{"compound": "cubic TaAgCu2", "space_group": "Fm-3m, cubic", "method": "vdW-DF", "V/N [Å3/atom]": 15}
{"compound": "Zr2SiGeO8", "space_group": "I-4m2", "system": "+2% biaxial strain in the (110) plane", "method": "SevenNet-l3i5 (machine-learned potential)", "V/N [Å3/atom]": 12}
{"compound": "tetragonal GaSbSe4", "space_group": "P-42c, tetragonal", "method": "LDA", "remark": "doubtful: it relaxed to a cell whose proportions differ from the given one's by over 8%", "V/N [Å3/atom]": 30}
{"compound": "monoclinic BaNi2Si2", "space_group": "C2/m, monoclinic", "lab value": "BaNi2Si2 (Cmcm): volume 19.70 Å³/atom (diffraction)", "method": "PBEsol", "V/N [Å3/atom]": 19}
{"compound": "scheelite-type barium molybdate(VI)", "space_group": "I41/a, tetragonal", "lab value": "volume 16.67 Å³/atom (298 K, diffraction)", "method": "PBEsol", "V/N [Å3/atom]": 16}
{"compound": "orthorhombic ReNiB2", "space_group": "Amm2, orthorhombic", "method": "r2SCAN+rVV10", "V/N [Å3/atom]": 9}
{"compound": "tetragonal MgCdPbZnSe4", "space_group": "I-4, tetragonal", "method": "B1WC", "V/N [Å3/atom]": 28}
{"compound": "orthorhombic Cd2HgZnSTe3", "space_group": "Amm2, orthorhombic", "method": "r2SCAN+SOC", "V/N [Å3/atom]": 31}